Computed values

crystal & space group & case & method & remark & result & measured \\
\hline
intermetallic Y$_4$AuZn & P4/mmm & -1.2% isotropic strain within the (001) plane & r2SCAN meta-GGA & - & ε$_{zz}$ (z normal to the (001) plane) 1.132 % & - \\
intermetallic Ti$_4$Pd$_3$Au & Pm & - & AM05 & - & electronic density of states near the Fermi level (within about 0.2 eV) 1.331 states/eV per atom; spin polarization near the Fermi level 19.42 %; highest spin magnetic moment among all atomic sites 0.381 μ_B & - \\
Te3As4 & R-3m & +3% uniaxial strain along [0001], other dimensions held & r2SCAN+D3(BJ) & - & E$_{strain}$ 2.294 meV/atom; σ$_{uniaxial}$ (tensile > 0) 0.929 GPa & - \\
YCu2O4 & I41/a & -1.5% biaxial strain in the (001) plane & r2SCAN meta-GGA & - & unit-cell parameter a 5.553 Å; c-axis lattice parameter 9.655 Å; crystallographic density D$_x$ 6.246 g/cm3; average nearest-neighbor distance 1.936 Å; distance from copper to the closest atom in its first coordination shell 1.868 Å; longest Cu–neighbour distance in the first coordination sphere 1.897 Å & - \\
CH$_3$N$_3$O$_2$Se & P-1 & at p = 4 GPa & DSH & - & computed minimum direct band gap 6.871 eV & - \\
HoSCl & Pmmn & - & SevenNet-0+D3(BJ) (machine-learned potential) & - & atomic volume 25 Å³ per atom & - \\
LuZrNO$_2$ & I2$_1$2$_1$2$_1$ & at p = 8 GPa & GGA-PBEsol & - & atomic volume 12 Å³ per atom & - \\
calcium ruthenium carbide CaRuC & P4/nmm & at p = 6 GPa & DFT-LDA & - & electronic density of states near the Fermi level (within about 0.2 eV) 0.508 states/eV per atom & - \\
mercury zinc sulfide Hg$_3$Zn$_2$S$_5$ & R3m & +2% equibiaxial strain in (11-20), other strain components zero & r2SCAN meta-GGA & - & E$_{strain}$ 8.277 meV/atom; ⟨σ$_∥$⟩ (tension positive) 2.810 GPa & - \\
TiRh$_4$ZnCdAl & P4mm & uniaxial strain ∥ [001]: +2% & GGA-PBEsol & - & computed energy gap 0.0 eV & - \\
magnesium mercury selenide MgHg$_2$Se$_3$ & Cc & - & r2SCAN meta-GGA & - & mean Se-site bond distance (CN = 4) 2.644 Å & - \\
intermetallic AuNiSn$_4$ & I-4m2 & - & GGA-PBEsol & - & atomic volume 22 Å³ per atom & - \\
intermetallic PuGa & Cmmm & - & MACE-MPA-0 (machine-learned potential) & - & ΔH$_f$ -0.4 eV/atom & - \\
potassium lithium cadmium selenide KLiCdSe$_2$ & C2/m & - & LMBJ & - & average electron effective mass 0.35 m_0 & - \\
intermetallic Cr$_3$FeCo$_4$ & I4/mmm & - & r2SCAN meta-GGA & doubtful & magnetic moment per atom 0.0 μB per atom & - \\
Al$_2$GeS & I-42d & at p = 2 GPa & TASK & - & average electron effective mass 0.31 m_0 & - \\
tin lead silicide SnPb$_2$Si$_{13}$ & P-42m & - & B1WC & - & computed minimum direct band gap 0.179 eV & - \\
intermetallic WNb & Cmmm & - & GGA-PBEsol & - & atomic volume 16 Å³ per atom & - \\
ScGeIO$_6$ & P312 & - & mBJ & doubtful: the cell's symmetry or starting geometry may have kept it from a lower structure & average electron effective mass 0.79 m_0 & - \\
alpha-Mn$_2$O$_3$ & Ia-3 & - & GGA-PBEsol & - & atomic volume 10 Å³ per atom & volume = 10.45 Å³/atom (diffraction) \\
intermetallic VCuSn$_2$ & P4/mmm & - & GGA-PBEsol & not the ground state; doubtful & atomic volume 17 Å³ per atom & - \\
K$_3$ScH$_2$F$_4$ & C2/m & - & B3PW91 & - & computed minimum direct band gap 5.672 eV & - \\
lanthanum iron cobalt carbide La$_6$FeCoC$_8$ & P-1 & - & PET-OMat-S (machine-learned potential) & - & bulk modulus B 89 GPa & - \\
magnesium manganese tin oxide MgMnSn$_2$O$_6$ & R3 & - & r2SCAN meta-GGA & - & average electron effective mass 0.28 m_0 & - \\
C$_2$H$_8$FN$_4$O$_4$P & Cc & - & r2SCAN+rVV10 & doubtful & reciprocal of the direction-averaged inverse hole effective mass 8.947 m_0 & - \\
hafnium lead oxide HfPbO$_4$ & Cmmm & - & r2SCAN meta-GGA & - & shear modulus (VRH average) 79.04 GPa; Young's modulus E in the Hill approximation 207.6 GPa; polycrystalline Poisson's ratio ν (Hill average) 0.313; longitudinal sound speed in the polycrystalline material 5.561 km/s; isotropic aggregate V$_S$ 2.900 km/s & - \\
hafnium titanium vanadium selenide Hf$_2$TiV$_2$Se$_{10}$ & P-3m1 & - & DFT-LDA & - & bulk modulus B 41 GPa & - \\
monoclinic ReV2S6 & No. 8 & constrained to the Ta2ReS6 lattice & rVV10 & - & bulk modulus B 34 GPa & - \\
intermetallic Ag$_2$CuAl$_5$ & Cmmm & - & PET-MAD-S 1.6 (machine-learned potential) & - & ΔH$_f$ 0.0 eV/atom & - \\
Ti3Pt2Cu2Al & Pmm2 & - & PET-OMat-S (machine-learned potential) & without LO-TO splitting & top zone-centre optical mode 305 1/cm & - \\
SrPb$_2$SnTe$_3$S & Pm & uniaxial strain ∥ [100]: -1% & HSE06 hybrid DFT & - & computed energy gap 1.1 eV & - \\
Cs2SbF6 & Fm-3m & - & mBEEF & - & ΔH$_f$ -2.7 eV/atom & - \\